DFT results

PBEsol run on Hg1 Te2 Zn1 (space group P3m1) finished: shear modulus (VRH average) = 17.12 GPa, Young's modulus E in the Hill approximation = 45.51 GPa, elastic stiffness constant C11 = 66.46 GPa, elastic stiffness constant C12 = 34.67 GPa, elastic stiffness constant C13 = 28.26 GPa, elastic stiffness constant C33 = 85.44 GPa
r2SCAN run on Co1 Ni3 Si4 (space group R3) finished: mean density of states in a window of roughly ±0.2 eV centred on E_F = 0.264 states/eV per atom
HSE06@PBE run on forsterite (Mg2SiO4) (space group Pnma), +1.5% strain applied along the [100] axis finished: calculated direct band gap = 6.696 eV [experimental value: unstrained Mg2SiO4 (forsterite, Pnma): band gap 7.8 eV]
SevenNet-l3i5 (machine-learned potential) run on O3 Sb1 Sr1 (space group Pm-3m) finished: E_f = -1.95 eV atom⁻¹
PBEsol run on Ce1 Ru2 Si2 (space group I4/mmm), -2% strain applied along the [100] axis finished: magnetic moment per atom = 0.03 μB/atom
PET-OMat-S (machine-learned potential) run on Ba1 O6 Sr1 Ti2 (space group P4/mmm), ordering with P4/mmm symmetry, 67% of pairs unlike finished: total-energy difference E − E(ordered Fm-3m) = -2.616 meV per atom
r2SCAN run on W4S3Se5 (space group P3m1) finished: calculated electronic band gap = 0.88 eV
PBEsol run on Cr1 Cu1 S2 (space group R3m), under biaxial strain of +2% in the (0001) plane, other dimensions fixed (remark: doubtful: the gap is so narrow that the bands may be inverted) finished: orientationally averaged effective hole mass (harmonic average) = 2.774 mₑ
PBE+D3(BJ) run on Al1 Cl3 (space group C2/m), pressurized to 2 GPa finished: m_e* = 0.88 mₑ
PBE+D3(BJ) run on In1 S3 Sc1, two-dimensional (2D) nanosheet, at the lattice parameters of BiScS3 finished: ionization potential = 6.88 eV
CHGNet 0.3.0 (machine-learned potential) run on B2 CoFe, -1% strain applied along the [110] axis finished: E_strain = -1.238 meV per atom, uniaxial tensile stress (negative in compression) = 2.430 GPa
PBEsol run on ScHg2SbO6 (space group Fm-3m) finished: calculated electronic band gap = 0.00 eV
r2SCAN+D3(BJ) run on Au1 I1 (space group P42/ncm) finished: bulk elastic modulus = 16 GPa [experimental value: bulk modulus 18.1 GPa (295 K, synchrotron powder XRD in a diamond-anvil cell to 3.3 GPa)]
r2SCAN run on Ta2NbPN2 (space group Pm) finished: minimum distance from N to its nearest neighbors = 2.039 Å, maximum first-shell N–neighbour separation r_max = 2.220 Å
PBEsol run on Al2 N1 P1 (space group R3m), -1% strain applied along the [1-100] axis finished: E_strain = 0.435 meV per atom, uniaxial tensile stress (negative in compression) = -1.183 GPa
r2SCAN+rVV10 run on Mo1 Se1 Te3 W1, two-dimensional (2D) nanosheet (remark: doubtful) finished: ionization potential = 4.93 eV